Calculated properties

| crystal | space group | system | method | remark | result | experiment |
|---|---|---|---|---|---|---|
| HfZrTiS6 | R3 | - | optB88-vdW | - | formation energy per atom -1.77 eV per atom | - |
| SrBaAsI | No. 160 | - | HISS | - | calculated E_g 2.25 eV | - |
| zirconium vanadium carbide (ZrVC) | No. 12 | - | HSE | - | formation energy per atom -0.63 eV per atom | - |
| magnesium zinc silicide (Mg2ZnSi) | No. 38 | - | r2SCAN+D3(BJ) | - | near-Fermi-level density of states (DOS, window half-width ≈ 0.2 eV) 0.261 states/eV per atom; average electron speed at the Fermi level 9.180 10⁵ m/s; orientationally averaged unscreened plasma frequency 5.834 eV; direction-averaged resistivity scaling figure of merit (ρ_0λ) 14.71 10⁻¹⁶ Ω m² | - |
| scandium zinc aluminum silicide (Sc3ZnAl3Si2) | No. 189 | - | GGA-PBEsol | - | formation energy per atom -0.61 eV per atom | - |
| Hg2SeTe | No. 31 | - | GGA-PBEsol | - | formation energy per atom -0.17 eV per atom | - |
| strontium niobium oxide (Sr2NbO4) | No. 139 | - | r2SCAN+D3(BJ) | - | V/N 14.4 Å^3/atom | - |
| InB4PSb4 | No. 82 | - | GGA-PBEsol | - | transverse sound velocity v_t of the polycrystalline aggregate 3.378 km s⁻¹; θ_D^el 418.7 K | - |
| orthorhombic SiS2 | Ibam | -3% uniaxial strain along [100] | r2SCAN+D3(BJ) | - | V/N 24.1 Å^3/atom | unstrained SiS2 (Ibam): volume 24.65 Å³/atom (diffraction) |
| PtAgCuAl3 | Pmm2 | - | r2SCAN-L | doubtful: it includes the strain energy of another functional's geometry | formation energy per atom -0.33 eV per atom | - |
| Ta-Co-Al compound Ta2CoAl3 | No. 166 | at 7.5 GPa | BEEF-vdW | - | V/N 14.2 Å^3/atom | - |
| hafnium zirconium boride (HfZrB4) | No. 47 | 1 + 1 superlattice | HSE | - | calculated E_g 0.00 eV | - |
| PTe | No. 139 | - | r²SCAN | without LO-TO splitting | top zone-centre optical mode 383 cm^-1 | - |
| Al2S2Se | No. 109 | - | GGA-PBEsol | - | formation energy per atom -0.98 eV per atom | - |
| ZrMo2O8 | C2/m | +2.25% shear strain between [100] and [010] | DD-r2SCANH | - | calculated E_g 5.36 eV | - |
| HRhSe2 | Pmn21 | - | mTASK | - | calculated direct band gap 0.659 eV | - |
| Sc4S3O3 | No. 5 | - | r²SCAN | - | lowest Γ-point phonon frequency excluding acoustic modes (imaginary reported as negative) 43.03 cm^-1 | - |
| MoKCs2BrF5 | No. 107 | -3% biaxial strain in the (001) plane | HSE | - | lowest Γ-point phonon frequency excluding acoustic modes (imaginary reported as negative) 54.42 cm^-1 | - |
| Pd-Pt-Sn compound Pd2PtSn | No. 123 | -3% biaxial strain in the (001) plane | r²SCAN | - | average electron speed at the Fermi level 2.640 10⁵ m/s; strain energy 25.63 meV atom⁻¹; average of the two in-plane principal stresses (tension taken as positive) -8.892 GPa | - |
| Al4Sb3Se | Pmm2 | - | LDA | - | formation energy per atom -0.13 eV per atom | - |
| iron silicide (FeSi) | No. 221 | -1% biaxial strain in the (111) plane | GGA-PBEsol | without LO-TO splitting | top zone-centre optical mode 350 cm^-1 | unstrained FeSi (cubic B20, P213): highest zone-centre phonon 436 cm⁻¹ (Raman scattering) |
| GeNH6F | No. 160 | - | DD-PBE0 | - | calculated direct band gap 8.667 eV | - |
| cobalt hafnium niobium silicide (Co4HfNbSi4) | No. 65 | - | r²SCAN | - | a-axis length 5.162 Å; unit-cell parameter b 9.618 Å; cell parameter along the c axis 5.163 Å; calculated density 8.027 g/cc; average nearest-neighbour interatomic distance 2.332 Å; smallest first-neighbour distance of silicon 2.207 Å | - |
| orthorhombic GaLaO3 | No. 62 | +1.2% shear strain between [100] and [010] | r²SCAN | - | static k value 27.1 | GaLaO3 (Pnma): static permittivity 27 (by microwave measurement, on a polycrystal) |